## Li$_6$VCl$_8$ Suzuki phase, neutral Va$_{Cl}$ (6-fold site), 30 atoms/cell
DFT (PBE) results
remark: doubtful: the moment doesn't fit the electron count, so bands are partly filled on this k-mesh
calculated width of the largest electronic gap close to E$_F$: 3.011 eV
calculated energy gap between occupied and unoccupied states: 0.000 eV

## Ge3Si3N8 (P-6)
HSE06@PBE results
calculated width of the largest electronic gap close to E$_F$: 4.766 eV
calculated energy gap between occupied and unoccupied states: 4.766 eV

## aluminium chloride (R-3c, no. 167), neutral Al$_{i}$, 32 atoms/cell
DFT (PBE) results
calculated width of the largest electronic gap close to E$_F$: 1.804 eV
calculated energy gap between occupied and unoccupied states: 0.000 eV

## hafnium disulfide, Sb$_{S}$ in a sheet, 4.17% Sb-doped
HSE06 hybrid DFT results
remark: doubtful: the k-mesh, or the interpolation on it, may be too coarse
calculated width of the largest electronic gap close to E$_F$: 0.488 eV
calculated energy gap between occupied and unoccupied states: 0.488 eV

## titanium niobium vanadium oxide (Ti$_2$NbVO$_8$) (P1, no. 1), Zr$_{Ti}$ (site 2 of 2), on 1 of 6 sublattice sites
revPBE results
calculated width of the largest electronic gap close to E$_F$: 2.291 eV
calculated energy gap between occupied and unoccupied states: 0.000 eV

## Al3PAs2 (I-4m2), neutral P vacancy, 30-atom cell
B3LYP results
calculated width of the largest electronic gap close to E$_F$: 1.572 eV
calculated energy gap between occupied and unoccupied states: 0.000 eV

## moissanite-6H (silicon carbide), As$_{C}$ (site 1 of 3), on 1 of 24 sublattice sites
r2SCAN meta-GGA results
calculated width of the largest electronic gap close to E$_F$: 0.731 eV
calculated energy gap between occupied and unoccupied states: 0.000 eV
experimental value: undoped SiC (6H, P63mc): band gap = 3.03 eV

## Ga$_3$Al$_3$P$_4$Sb$_2$ (Pmm2, no. 25)
r2SCAN meta-GGA results
calculated width of the largest electronic gap close to E$_F$: 1.018 eV
calculated energy gap between occupied and unoccupied states: 1.018 eV

## Ba2ZrHfO6 (P4/mmm)
HSE06@PBE results
calculated width of the largest electronic gap close to E$_F$: 5.107 eV
calculated energy gap between occupied and unoccupied states: 5.107 eV

## GeHf$_5$N$_8$ (Pm, no. 6)
r2SCAN meta-GGA results
calculated width of the largest electronic gap close to E$_F$: 1.715 eV
calculated energy gap between occupied and unoccupied states: 1.715 eV

## W$_3$MoS$_5$Se$_3$ (P3m1, no. 156)
HSE06@PBE results
calculated width of the largest electronic gap close to E$_F$: 1.025 eV
calculated energy gap between occupied and unoccupied states: 1.025 eV

## Sr2PbO4-type cadmium stannate, Zn$_{Cd}$, on 1 of 8 sublattice sites
mBJ results
calculated width of the largest electronic gap close to E$_F$: 2.375 eV
calculated energy gap between occupied and unoccupied states: 2.375 eV

## defect chalcopyrite CdAl2Se4 (I-4), Bi substituting for Cd, 1 in 5
HSE06@PBE results
calculated width of the largest electronic gap close to E$_F$: 1.714 eV
calculated energy gap between occupied and unoccupied states: 0.708 eV
net μ$_{spin}$ per cell: 1 μB
maximum site-projected spin moment: 0.213 μB
experimental value: undoped CdAl2Se4 (I-4): band gap = 3.08 eV (13 K, optical energy gap)

## magnesium cadmium selenide (MgCdSe$_2$) (I-42d, no. 122)
r²SCAN0 results
calculated width of the largest electronic gap close to E$_F$: 3.547 eV
calculated energy gap between occupied and unoccupied states: 3.547 eV

## niobium oxyphosphate (P4/nmm, no. 129)
r2SCAN meta-GGA results
calculated width of the largest electronic gap close to E$_F$: 3.751 eV
calculated energy gap between occupied and unoccupied states: 3.751 eV

## GaAl2AsSb2 (Cm), neutral Al vacancy, 30-atom cell
DFT (PBE) results
calculated width of the largest electronic gap close to E$_F$: 0.346 eV
calculated energy gap between occupied and unoccupied states: 0.000 eV

## SnSi3Ge4 (Pmm2)
PBE0@PBE results
calculated width of the largest electronic gap close to E$_F$: 1.400 eV
calculated energy gap between occupied and unoccupied states: 1.400 eV

## Al$_3$B$_5$N$_8$ (Cm, no. 8), S$_{N}$ (site 4 of 6), on 1 of 16 sublattice sites
HSE06 hybrid DFT results
remark: doubtful
calculated width of the largest electronic gap close to E$_F$: 1.387 eV

## Sb$_4$Se$_3$Te$_3$ (Pm, no. 6)
r²SCAN+D3(BJ) results
calculated width of the largest electronic gap close to E$_F$: 0.320 eV
calculated energy gap between occupied and unoccupied states: 0.320 eV
experimental value: Sb2Se1.5Te1.5 (alloy): optical gap = 0.09 eV (optical properties)

## cadmium zinc telluride (Cd$_2$ZnTe$_3$) (Cm, no. 8), Sb$_{Zn}$, on 1 of 5 sublattice sites
r²SCAN+rVV10 results
calculated width of the largest electronic gap close to E$_F$: 1.305 eV
calculated energy gap between occupied and unoccupied states: 0.000 eV

## Al$_4$P$_3$As (Amm2, no. 38), Hg$_{Al}$ (next to 1 As and 3 P), on 1 of 16 sublattice sites
B3LYP results
calculated width of the largest electronic gap close to E$_F$: 1.850 eV
calculated energy gap between occupied and unoccupied states: 0.000 eV

## Sn$_4$SSe$_7$, neutral S$_{Se}$ (site 4 of 7) in a sheet, 36 atoms/cell
HSE06 hybrid DFT results
calculated width of the largest electronic gap close to E$_F$: 1.507 eV
calculated energy gap between occupied and unoccupied states: 1.507 eV

## HfZrS2Se2 (Pm), neutral H interstitial, 24-atom cell
DFT (PBE) results
calculated width of the largest electronic gap close to E$_F$: 0.596 eV
calculated energy gap between occupied and unoccupied states: 0.000 eV

## GeSiO$_4$ (P-42$_1$m, no. 113), neutral O$_{i}$, 24 atoms/cell
r2SCAN meta-GGA results
calculated width of the largest electronic gap close to E$_F$: 3.666 eV
calculated energy gap between occupied and unoccupied states: 3.666 eV

## GeSi$_2$ (P3m1, no. 156), P$_{Si}$ (next to 4 Si), on 1 of 36 sublattice sites
DFT (PBE) results
calculated width of the largest electronic gap close to E$_F$: 0.465 eV
calculated energy gap between occupied and unoccupied states: 0.000 eV

## Y3In2Al2GaN8 (Cm), Ca substituting for Y (site 3 of 3), 1 in 6
DFT (PBEsol) results
calculated width of the largest electronic gap close to E$_F$: 1.396 eV
calculated energy gap between occupied and unoccupied states: 0.000 eV

## indium aluminum nitride (InAl$_2$N$_3$) (Cm, no. 8), neutral Vac$_{N}$ (site 3 of 6), 36 atoms/cell
HSE06 hybrid DFT results
calculated width of the largest electronic gap close to E$_F$: 2.926 eV
calculated energy gap between occupied and unoccupied states: 0.000 eV

## TiSi$_2$O$_6$ (C222, no. 21)
HSEsol results
calculated width of the largest electronic gap close to E$_F$: 5.938 eV
calculated energy gap between occupied and unoccupied states: 5.938 eV

## cadmium zinc telluride (CdZn$_2$Te$_3$) (P3m1, no. 156), neutral Zn$_{Cd}$, 24 atoms/cell
AM05 results
calculated width of the largest electronic gap close to E$_F$: 0.970 eV
calculated energy gap between occupied and unoccupied states: 0.970 eV

## monoclinic hafnia (P2$_1$/c, no. 14), neutral O$_{i}$, 24 atoms/cell
DFT (PBE) results
calculated width of the largest electronic gap close to E$_F$: 3.514 eV
calculated energy gap between occupied and unoccupied states: 3.514 eV
experimental value: undoped HfO2 (monoclinic, P21/c): band gap = 5.7 eV

## kyanite (Al$_2$SiO$_5$) (P-1, no. 2), neutral Vac$_{Si}$ (site 1 of 2), 32 atoms/cell
vdW-DF results
calculated width of the largest electronic gap close to E$_F$: 4.556 eV
calculated energy gap between occupied and unoccupied states: 0.252 eV
experimental value: undoped Al2SiO5 (kyanite, P-1): band gap = 9.4 eV (300 K, normal-incidence specular reflectance)

## cadmium thiogallate (CdGa$_2$S$_4$), Al$_{Cd}$, on 1 of 5 sublattice sites
DFT (PBEsol) results
calculated width of the largest electronic gap close to E$_F$: 2.057 eV
calculated energy gap between occupied and unoccupied states: 0.000 eV
experimental value: undoped CdGa2S4 (I-4): band gap = 3.44 eV (298 K, direct; nature of gap disputed, absorption)